Computed values

* ordered Sr0.5Ca0.5Mg2O3 (C2/m): hybrid DFT (HSE06) volume per atom 12 Å³/atom
* C2H6O6 (P21/c), at 1.5 GPa: rVV10 volume per atom 8 Å³/atom; vs experiment: C2H6O6 (P21/c) at ambient pressure: volume = 8.76 Å³/atom (diffraction)